DFT results

compound	space group	system	functional	remark	result	lab value
rhombohedral In2GaAlO6	R3, rhombohedral	Sn-on-Al substitution, site fraction 1/4	GGA-PBE	-	substitution energy 4.30 eV	-
tetragonal TiCu2Al (110)	P4mm, tetragonal	film thickness 4.1 Å	GGA-PBEsol	doubtful: it includes the strain energy of another functional's geometry	specific surface energy 1.91 J m-2	-
TlAlPAs	P3m1	(11-20) surface, 4.1 Å film	optB86b-vdW	-	electron affinity (EA) 3.97 eV	-
tetradymite-type Sb2SeTe2	R-3m, rhombohedral	free-standing 2D crystal, thickness 1 layer	PBE+D3(BJ)	-	electron affinity (EA) 4.21 eV	-
fcc Ir	Fm-3m	neutral C interstitial, 27-atom cell, from the pure elements	r²SCAN	doubtful	formation enthalpy 2.87 eV	-
KNaAlGaTe4	I222	-	GGA-PBEsol	doubtful	relative permittivity εr (electronic contribution, averaged over directions) 8.145; mean long-wavelength refractive index 2.854	-
LiAg2Ga	Fm-3m	(110) surface, 8.8 Å film	GGA-PBEsol	doubtful	DOS near EF (about ±0.2 eV) 0.253 states/eV per atom	-
hexagonal ordered W0.5Mo0.5S2	P-6m2, hexagonal	neutral W-on-Mo antisite, 24 atoms per supercell	HSE06@PBE	-	calculated maximum gap around the Fermi energy 1.328 eV; calculated ε(lowest unoccupied) − ε(highest occupied) 1.328 eV	undoped W0.5Mo0.5S2 (alloy, P63/mmc): band gap 1.4 eV (photoluminescence at ambient conditions)
orthorhombic Co2Cu2Al (110)	Imm2, orthorhombic	film thickness 4.1 Å	rVV10	-	magnetic moment per atom 0.58 μ_B/atom	-
orthorhombic RbYCdAs2 (010)	Cmc2_1, orthorhombic	film thickness 22.5 Å	GGA-PBE	doubtful: it includes the strain energy of another functional's geometry	specific surface energy 0.87 J m-2	-
rhombohedral Cr2Te3	R-3, rhombohedral	-	revPBE	-	calculated bandgap 0.00 eV	-
trigonal SiAl2 (10-10)	P-3m1, trigonal	film thickness 12.3 Å	GGA-PBE	-	work function φ 4.21 eV	-
triclinic NaLiAg8Cl10	P-1, triclinic	-	GGA-PBE	-	density 4.763 g/cm³; average nearest-neighbor distance ⟨dNN⟩ 2.734 Å; lattice parameter a 6.828 Å; b-axis lattice constant 7.925 Å; c-axis length 8.808 Å; mean interatomic distance between sodium and its 6 nearest neighbouring atoms 2.826 Å	-
rock-salt CaTe	Fm-3m, cubic	-	GGA-PBEsol	-	lattice parameter a 6.297 Å; density 4.460 g/cm³; average nearest-neighbor distance ⟨dNN⟩ 3.149 Å; shortest nearest-neighbor distance 3.149 Å	a = 6.345 Å (rocksalt), density 4.33 g/cm³ (B1)
trigonal In3Ga2AlP6	P3m1, trigonal	Hg-on-Ga substitution (site 1 of 2), site fraction 1/6	revPBE+D3(BJ)	doubtful	net spin magnetisation per cell 0.326 μ_B; largest local magnetic moment (spin contribution) 0.082 μ_B	-
trigonal ordered Ga0.5Al0.5N (11-20)	P3m1, trigonal	film thickness 7.9 Å	RPBE	-	valence band maximum below the vacuum level 5.56 eV	-
WSeTe	-	In-on-W substitution in a sheet, site fraction 1/12	r²SCAN	-	work function φ 4.71 eV	-
anti-litharge CuI	-	free-standing 2D crystal, 5L	PBE+D3(BJ)	-	direction-averaged hole mass mh (harmonic mean) 0.452 m_e	-
8H-SiC	-	Ga-on-Si substitution (site 3 of 4), dopant: Ga, 3.12%	r²SCAN	-	calculated maximum gap around the Fermi energy 1.829 eV; calculated ε(lowest unoccupied) − ε(highest occupied) 0.000 eV	undoped SiC (8H, P63mc): band gap 2.86 eV (indirect, exciton gap)
monoclinic ZnCd3Se2STe	Pm, monoclinic	-	GGA-PBE	doubtful	direction-averaged hole mass mh (harmonic mean) 0.529 m_e	-
monoclinic Li2CrO3	Cc, monoclinic	-	GGA-PBE	-	magnetic moment per atom 0.33 μ_B/atom	-
rhombohedral ordered InP0.5Sb0.5	R3m, rhombohedral	Cd-on-In substitution (next to 1 P and 3 Sb), site fraction 1/14	GGA-PBEsol	-	DOS near EF (about ±0.4 eV) 0.134 states/eV per atom	-
FeS	-	Li substituting for Fe in a sheet, 12.5% Li	DFT-LDA	-	out-of-plane distance between the outermost atoms 2.435 Å; average nearest-neighbor distance at the 4-coordinate dopant site 2.221 Å; ΔA_atom/A_atom 0.724 %	-
tetragonal Ag2NiSn (100)	P4/nmm, tetragonal	film thickness 4.2 Å	PET-OMat-S (machine-learned potential)	-	specific surface energy 0.81 J m-2	-
monoclinic SnPt2S6	C2/m, monoclinic	free-standing 2D crystal, 2L	r²SCAN+rVV10	-	calculated Eg (direct) 1.756 eV	-
orthorhombic CdSb (010)	Pbca, orthorhombic	film thickness 8.4 Å	GGA-PBEsol	-	valence band maximum below the vacuum level 4.52 eV	-
hexagonal Ta5Si3	P6_3/mcm, hexagonal	neutral missing Si atom, tantalum-rich, 32 atoms/cell	GGA-PBEsol	-	formation enthalpy 2.29 eV	-
hexagonal ordered W0.4Mo0.6N	P-6m2, hexagonal	-	GGA-PBEsol	-	DOS near EF (about ±0.4 eV) 0.548 states/eV per atom	-
orthorhombic ordered Ge0.5Si0.5O2 (100)	Cmmm, orthorhombic	film thickness 6.1 Å	HSE06@PBE	-	calculated Eg (direct) 4.931 eV	-
orthorhombic CrO3	Ama2, orthorhombic	Cl-on-O substitution (site 2 of 3), site fraction 1/24	PBE+D3(BJ)	-	lattice parameter a 5.787 Å; b-axis lattice constant 8.800 Å; c-axis length 4.731 Å; mean distance between the dopant and the closest atom 2.149 Å; atomic volume change ΔΩ/Ω0 3.373 %	-
rock-salt LaSe	Fm-3m	I substituting for Se, 1 in 16	GGA-PBE	-	substitution energy 2.05 eV	-
orthorhombic CsNa2BO3 (100)	Pmmn, orthorhombic	film thickness 8.8 Å	GGA-PBE	-	specific surface energy 0.64 J m-2	-